Simulation summary

Q: What does DFT (PBEsol) give for LuB6 (space group Pm-3m)?
A: The cell volume per atom is 9.5 Å^3/atom.

Task: estimate the PBEsol+SOC result for PtAlGe (space group F-43m, #216).
Answer: cell volume per atom 17.2 Å^3/atom

Q: What does TM give for Y4BiAsO4 (space group Cmmm, #65)?
A: The cell volume per atom is 18.9 Å^3/atom.

Task: estimate the r2SCAN meta-GGA result for Li3AsSe3S (space group Cm).
Answer: cell volume per atom 23.0 Å^3/atom

Task: estimate the MACE-MPA-0 (machine-learned potential) result for MgIrCuGa (space group F-43m, #216).
Answer: cell volume per atom 14.4 Å^3/atom

Task: estimate the PET-OMAD-S (machine-learned potential) result for In3Ga2As5 (space group Imm2).
Answer: cell volume per atom 25.9 Å^3/atom

Q: What does TM give for AlNbO4 (space group Cmmm) (+2% biaxial strain in the (100) plane)?
A: The cell volume per atom is 10.7 Å^3/atom.

Task: estimate the HSE06 hybrid DFT result for RuLiO3 (space group Pmmm, #47).
Answer: cell volume per atom 11.4 Å^3/atom

Task: estimate the DFT (PBEsol) result for Co4Mn3NiB4 (space group Amm2).
Answer: cell volume per atom 8.6 Å^3/atom

Q: What does DFT (PBEsol) give for Cs2PtS2 (space group Immm, #71)?
A: The cell volume per atom is 27.9 Å^3/atom.

Task: estimate the HISS result for In2Ga2AsSbP2 (space group Pm, #6) (at 1 GPa).
Answer: cell volume per atom 24.8 Å^3/atom

Task: estimate the DFT (PBEsol) result for SrPd2Ga (space group R-3m, #166).
Answer: cell volume per atom 21.4 Å^3/atom

Q: What does DFT-LDA give for rock-salt YAs (space group Fm-3m)?
A: The cell volume per atom is 23.0 Å^3/atom.
Experiment gives it a volume of 24.21 Å³/atom (diffraction).

Q: What does PBE0-1/3 give for CsRb3Tl2In2Te4 (space group Pm)?
A: The cell volume per atom is 43.4 Å^3/atom.

Task: estimate the HSE06 hybrid DFT result for WMo2Mn (space group Imm2, #44).
Answer: cell volume per atom 14.3 Å^3/atom

Task: estimate the HISS+SOC result for MgHg2ZnSe4 (space group R3m) (+0.8% uniaxial strain along [0001]).
Answer: cell volume per atom 26.5 Å^3/atom

Q: What does r2SCAN meta-GGA give for FrK4Br5 (space group Immm, #71) (+2.4% uniaxial strain along [010])?
A: The cell volume per atom is 40.3 Å^3/atom.

Q: What does SevenNet-l3i5 (machine-learned potential) give for Ag2HgPbTe4 (space group I-42m, #121)?
A: The cell volume per atom is 36.4 Å^3/atom.

Q: What does r2SCAN meta-GGA give for Au2Cu3 (space group I4/mmm) (at 12 GPa)?
A: The cell volume per atom is 13.0 Å^3/atom.

Q: What does r2SCAN+SOC give for Ba2Al7Sn (space group P-4m2, #115)?
A: The cell volume per atom is 24.6 Å^3/atom.

Q: What does r2SCAN meta-GGA give for InAlAsSb (space group Pmm2, #25)?
A: The cell volume per atom is 28.6 Å^3/atom.

Task: estimate the WC result for ZnAl2O4 spinel (space group Fd-3m) (-0.75% uniaxial strain along [110]).
Answer: cell volume per atom 9.5 Å^3/atom
In the lab, unstrained ZnAl2O4 (Fd-3m) shows a volume of 9.44 Å³/atom (diffraction).

Task: estimate the r2SCAN meta-GGA result for MgO (space group P42/mnm).
Answer: cell volume per atom 12.3 Å^3/atom
In the lab, MgO (Fm-3m) shows a volume of 9.31 Å³/atom (296 K, diffraction).

Task: estimate the HSE06 hybrid DFT result for Sr4CdHgAs4 (space group Cm, #8).
Answer: cell volume per atom 29.0 Å^3/atom